Calculated properties

[DFT-PBEsol] AlAgTe₂, (010)-cut slab, film thickness ~9 Å, {110}-oriented with respect to the parent cubic axes, Se in place of the outermost Te: ⟨dNN⟩ = 2.455 Å, thickness excluding van der Waals radii = 6.353 Å, dNN between a substituted site and the rest of the film = 2.301 Å
[DFT-HSE06] TaLaO₄ (P2/c, no. 13): average distance d_avg from La to the 8 nearest atoms = 2.512 Å
[DFT-HSE06] Ru2Co3Ni2 (Cm), (010) surface, 5.3 Å film (remark: doubtful): E_vac − EF = 4.42 eV
[DFT-HSE06] GaIn₂Te₂Se (I4mm, no. 107), neutral Te monovacancy (next to 4 Ga and 2 In), relative to the pure elements, supercell of 30 atoms (remark: doubtful: it includes the strain energy of another functional's geometry): defect formation energy = 0.57 eV
[rVV10] CrNb₅ (Cmmm, no. 65), (010)-oriented surface, 20.0 Å thick film (remark: doubtful: it includes the strain energy of another functional's geometry): specific surface energy = 2.24 J m⁻²
[DFT-HSE06] Cu₃Ag₃Co₂ (C2/m, no. 12): electronic density of states near the Fermi level (within about 0.4 eV) = 0.256 states/eV per atom, DOS spin polarization near EF = -16.15 %, highest spin moment of any atom = 1.987 μ_B
[SevenNet-l3i5 (machine-learned potential)] PdV (Pnma, no. 62), (100)-oriented surface, 9.2 Å thick film: specific surface energy = 1.39 J m⁻²
[MACE-MPA-0 (machine-learned potential)] Mg₂BaSi₂ (I4/mmm, no. 139): volume = 23.9 Å3/atom [measured: volume 23.98 Å³/atom (diffraction)]
[HSE03] CuAg₃ (P4/mmm, no. 123), (110)-oriented surface, 4.0 Å thick film (remark: doubtful: it includes the strain energy of another functional's geometry): specific surface energy = 0.93 J m⁻²
[r²SCAN+D3(BJ)] 1T-TiS₂: a = 3.403 Å, cell parameter along the c axis = 5.684 Å, crystal density = 3.261 g/cm^3, ⟨dNN⟩ = 2.416 Å, avg. interlayer spacing = 5.684 Å [measured: a = 3.412, c = 5.695 Å, density 3.21 g/cm³ (polycrystal)]
[DFT-r2SCAN] Sn₂V₂S₃Se₅, neutral S monovacancy (site 2 of 3) in a sheet, 36-atom simulation cell: thickness excluding van der Waals radii = 3.432 Å, average outward displacement of the defect's nearest neighbors = 0.547 Å, largest displacement of a host atom = 0.577 Å
[DFT-HSE06] HfNbO4 (P-421m), N substituting for O (next to 2 Hf and 1 Nb), 1 in 16 (remark: doubtful: the cell isn't fully relaxed): electronic density of states near the Fermi level (within about 0.4 eV) = 0.265 states/eV per atom
[DFT-HSE06] CaNi3Si2 (P6/mmm), Zr substituting for Ca, 1 in 6: electronic density of states near the Fermi level (within about 0.4 eV) = 0.441 states/eV per atom
[DFT-HSE06] CuIrGeS4 (Imma), neutral Ge vacancy, 28-atom cell: computed largest Eg near the Fermi energy = 0.347 eV, computed electronic gap between occupied and empty levels = 0.000 eV
[DFT-r2SCAN] Zn₅Au₂Ir (I4/mmm, no. 139), (100)-oriented surface, 8.0 Å thick film (remark: doubtful: the cells may differ in a second way, such as a distortion that only some of them made, so their differences needn't come from the stated change): specific surface energy = 1.11 J m⁻²
[HSEsol] AgLaO (P4/nmm, no. 129), Ag-site Mn, 1 out of 8 (remark: doubtful: the moment doesn't fit the electron count, so bands are partly filled on this k-mesh): computed electronic gap between occupied and empty levels = 0.000 eV, net spin magnetic moment per cell = 5 μ_B, highest spin moment of any atom = 4.515 μ_B